Simulation summary

We ran PET-OMAD-S+D3(BJ) (machine-learned potential) on SnSi₅C₆ in P31m, #157 and found that its arithmetic mean of the Voigt and Reuss shear moduli is 158.7 GPa, its modulus of elasticity (Hill average) is 378.5 GPa, its c11 is 438.9 GPa, its c12 is 109.7 GPa, its c13 is 64.00 GPa and its c33 is 492.6 GPa.

When InAlO3 in R32 is calculated with optB88-vdW, the ΔH_f is -2.59 eV atom⁻¹.

When ordered Sn₀.₅Ge₀.₅O in Imma, #74 is calculated with rev-vdW-DF2, the ΔH_f is -1.34 eV atom⁻¹.

When ScNb3 in P2/m (-1% uniaxial strain along [100]) is calculated with DFT (PBEsol), the lattice constant a is 2.816 Å, the unit cell dimension b is 4.678 Å, the cell length c is 5.629 Å, the mass per unit volume is 7.341 g cm⁻³, the average nearest-neighbor distance is 2.814 Å and the smallest first-neighbour distance of niobium is 2.814 Å.

We ran MACE-MPA-0+D3(BJ) (machine-learned potential) on InGaSSe in P3m1 (+3.6% biaxial strain in the (0001) plane) and found that its strain energy per atom is 20.33 meV atom⁻¹ and its average in-plane normal stress (+ tensile, − compressive) is 3.277 GPa.

When ordered Ta₀.₄Nb₀.₆C in Immm, #71 (+0.75% uniaxial strain along [100]) is calculated with r2SCAN meta-GGA, the cell volume per atom is 11.3 Å³ per atom.

When Cu2PbO2 (C2/c) is measured, a = 8.223, b = 8.289, c = 6.015 Å (diffraction, on the paper's own axes). When Cu₂PbO₂ in C2/c, #15 is calculated with r2SCAN meta-GGA, the lattice constant a is 8.146 Å, the unit cell dimension b is 8.340 Å, the cell length c is 6.005 Å, the mass per unit volume is 8.073 g cm⁻³, the average nearest-neighbor distance is 1.935 Å and the lattice parameter β (conventional cell) is 132.4 deg.

When VWO5 in I4mm (at 6 GPa) is calculated with PET-OMAD-S (machine-learned potential), the cell volume per atom is 15.7 Å³ per atom.

When Pt₃CoSi₄ in P2₁/m, #11 (+3% biaxial strain in the (010) plane, other dimensions held) is calculated with DFT (PBEsol), the electronic DOS in a window of about ±0.4 eV centered on the Fermi energy is 0.285 states/eV per atom, the strain energy per atom is 32.75 meV atom⁻¹ and the average in-plane normal stress (+ tensile, − compressive) is 11.61 GPa.

When GaVC₂ in P3m1, #156 (+4.5% uniaxial strain along [0001], other dimensions held) is calculated with DFT (PBEsol), the calculated band-gap energy is 0.00 eV.

When ordered ZnS₀.₅Se₀.₅ in P3m1, #156 is calculated with DFT (PBEsol), the mass per unit volume is 4.823 g cm⁻³, the average nearest-neighbor distance is 2.364 Å, the lattice constant a is 3.882 Å, the cell length c is 19.14 Å and the ⟨d_NN⟩ (Zn site, 4-fold coordination) is 2.383 Å.

We ran r2SCAN meta-GGA on Ti₃V₂N₅ in R3̄m, #166 (at 20 GPa) and found that its cell volume per atom is 8.7 Å³ per atom.